r2SCAN gives Co2PtPd [P4/mmm] (+0.5% uniaxial strain along [001]) a net spin moment of 1.20 μB/atom.

rMS-RPBEl gives V2S5 [P21/m] a calculated E_gap of 0.00 eV.

HISS gives ZnCr5V6 [Immm] a calculated E_gap of 0.00 eV.

SG4 gives Hg2SiTe4 [I-42m] an average electron effective mass of 0.09 m0.

SevenNet-0 (machine-learned potential) predicts that TaZrSc2N4 [P2/m] has a V/N of 11.4 Å³/atom.

r2SCAN0 predicts that CuCNS [P63mc] (-0.8% uniaxial strain along [1-100]) has a calculated direct band gap of 4.548 eV. In the lab, CuCNS (rhombohedral beta-CuCNS, R3m) shows a smallest direct gap of 3.84 eV (film, UV-vis absorption).

WC gives Sn2Pt4MgSr [R-3m] (+1.5% uniaxial strain parallel to [0001]) a calculated E_gap of 0.00 eV.

r2SCAN predicts that V3Mg2O8 [C2/m] has a net spin moment of 0.08 μB/atom.

PBEsol gives CoSc2Lu4O12 [P1] a V/N of 11.6 Å³/atom.

PET-OMat-S (machine-learned potential) gives NiAlAsSe [R3m] a G_VRH of 18.96 GPa, an E_Hill of 52.15 GPa, an elastic tensor component C11 of 119.2 GPa, an elastic tensor component C12 of 63.12 GPa, an elastic tensor component C13 of 47.77 GPa and an elastic tensor component C33 of 86.89 GPa.

HSE06 predicts that Pt2Co9Fe [P3m1] (remark: doubtful: the cells may be in different spin or electronic states, so their differences needn't come from the stated change) has an electronic density of states near the Fermi level (within about 0.4 eV) of 0.352 states/eV per atom, a spin polarisation near the Fermi level of -35.98 % and a largest local magnetic moment (spin contribution) of 3.118 μ_B.

r2SCAN predicts that BaRbCl3 [R-3] has an enthalpy of formation of -2.59 eV atom⁻¹.

OFR2 predicts that RuNiIr6 [Cmmm] (+2.4% (001) biaxial strain) (remark: doubtful: the average over energy may be far from the value at the Fermi level itself, and can even change the other way) has an electronic density of states near the Fermi level (within about 0.2 eV) of 1.171 states/eV per atom.

DD-RSH-CAM predicts that CH5NO2 [Pc] (1 GPa) has a calculated E_gap of 9.90 eV.

GLLB-SC predicts that Nb2MoO8 [Cmm2] (at 2.5 GPa) has a calculated direct band gap of 3.246 eV.

r2SCAN predicts that AlGa6N2Sb5 [Cm] has an average distance from the Sb site to its 4 nearest neighbors of 2.615 angstrom.

HSE06+D3 gives C12H14N2O2Se4 [P21/c] a calculated direct band gap of 1.851 eV.

N12 gives AuIrMnV [Pmmm] (remark: doubtful) a calculated E_gap of 0.00 eV.

PET-OMat-S (machine-learned potential) predicts that Sr3SnH2 [Cmcm] has a V/N of 27.2 Å³/atom.

N12 gives CaZr2Pt3 [P4/mmm] a calculated E_gap of 0.00 eV.

rev-vdW-DF2 predicts that Pt4TaS7Se3 [P3m1] (under +4.5% shear between [1-100] and [0001]) has an electronic density of states near the Fermi level (within about 0.4 eV) of 0.254 states/eV per atom, a strain energy Es of 2.682 meV/atom and a shear stress of 0.841 GPa.

GFN1-xTB (tight binding) predicts that ZrRh8 [I4/mmm] has a bulk modulus of 161 GPa.

r2SCAN gives PtPdSi2 [P21/m] (+2.4% biaxial strain in the (010) plane) an electronic density of states near the Fermi level (within about 0.2 eV) of 0.256 states/eV per atom and a mean in-plane stress (negative in compression) of 4.781 GPa.

LDA predicts that Pt4RhSc5 [P4/mmm] has an electronic density of states near the Fermi level (within about 0.2 eV) of 0.580 states/eV per atom.